Simulation summary

crystal & space group & system & theory & remark & result & experimental value \\
\hline
B1 zirconium nitride & - & 7.5 GPa & DFT-PBEsol & - & D(E) averaged from about 0.2 eV below to about 0.2 eV above EF 0.319 states/eV per atom; average electron speed at the Fermi level 10.54 10⁵ m/s; free-carrier plasma energy averaged over all directions 9.098 eV; direction-averaged ρλ 6.466 10⁻¹⁶ Ω m² & ZrN (Fm-3m): plasma energy 8.07 eV (at room temperature, by spectroscopic ellipsometry, on an epitaxial film) \\
FeCo2Ni & Cmmm & -0.5% biaxial strain in the (001) plane & DFT (LDA) & - & D(E) averaged from about 0.2 eV below to about 0.2 eV above EF 0.931 states/eV per atom; average electron speed at the Fermi level 2.968 10⁵ m/s; DOS spin polarization near EF -68.83 %; maximum spin magnetic moment on a single atom 2.694 Bohr magnetons & - \\
Co1 I1 Ni1 P1 & P3m1, trigonal & - & DFT-PBE & doubtful & D(E) averaged from about 0.2 eV below to about 0.2 eV above EF 0.664 states/eV per atom & - \\
Cd1 Pb1 Se2 & P4/mmm, tetragonal & 1.5 GPa & DFT-PBE & - & D(E) averaged from about 0.2 eV below to about 0.2 eV above EF 0.167 states/eV per atom; average electron speed at the Fermi level 6.186 10⁵ m/s & - \\
rock-salt TiN & Fm-3m & - & DFT-PBE & - & D(E) averaged from about 0.2 eV below to about 0.2 eV above EF 0.427 states/eV per atom; average electron speed at the Fermi level 6.993 10⁵ m/s; GH 186.8 GPa; Young's modulus (Voigt–Reuss–Hill average) 457.8 GPa; elastic stiffness c11 578.9 GPa; elastic stiffness c12 127.5 GPa & shear modulus 192 GPa (cubic), Young's modulus 345 GPa, C11 625 GPa (cubic), C12 171 GPa (cubic) \\
Sc2As2Te3 & R-3m & - & PBE+D3(BJ) & - & D(E) averaged from about 0.2 eV below to about 0.2 eV above EF 1.065 states/eV per atom & - \\
VSnS4 & P2/m & -0.8% uniaxial strain along [001] & PBE+D3(BJ) & - & D(E) averaged from about 0.2 eV below to about 0.2 eV above EF 0.440 states/eV per atom; DOS spin polarization near EF 60.36 %; maximum spin magnetic moment on a single atom 0.805 Bohr magnetons; strain energy 0.531 meV/atom; uniaxial stress (tension positive) -1.026 GPa & - \\
As1 B3 Ga2 N4 & R3m, rhombohedral & ε_biax = +2.4% in the (0001) plane, all other strains zero & PBE+D3(BJ) & - & D(E) averaged from about 0.2 eV below to about 0.2 eV above EF 0.127 states/eV per atom; strain energy 16.21 meV/atom; ⟨σ∥⟩ (tension positive) 10.76 GPa & - \\
FeCoB2 & P21/m & - & DFT-PBEsol & - & D(E) averaged from about 0.2 eV below to about 0.2 eV above EF 0.669 states/eV per atom; DOS spin polarization near EF -67.28 %; maximum spin magnetic moment on a single atom 0.979 Bohr magnetons & - \\
Co4 Ge1 Ti1 & P6̄m2, hexagonal & - & DFT-r2SCAN & doubtful & D(E) averaged from about 0.2 eV below to about 0.2 eV above EF 1.211 states/eV per atom; DOS spin polarization near EF -45.90 %; maximum spin magnetic moment on a single atom 1.475 Bohr magnetons & - \\
Ag5 In1 Sb1 Sn1 & Pmm2, orthorhombic & ε_biax = +3% in the (001) plane, all other strains zero & DFT-PBEsol & - & D(E) averaged from about 0.2 eV below to about 0.2 eV above EF 0.314 states/eV per atom; ⟨σ∥⟩ (tension positive) 4.729 GPa & - \\
Co1 Ni1 O6 Sc2 & P4mm, tetragonal & - & DFT-PBE & - & D(E) averaged from about 0.2 eV below to about 0.2 eV above EF 0.331 states/eV per atom; DOS spin polarization near EF -44.12 %; maximum spin magnetic moment on a single atom 0.616 Bohr magnetons & - \\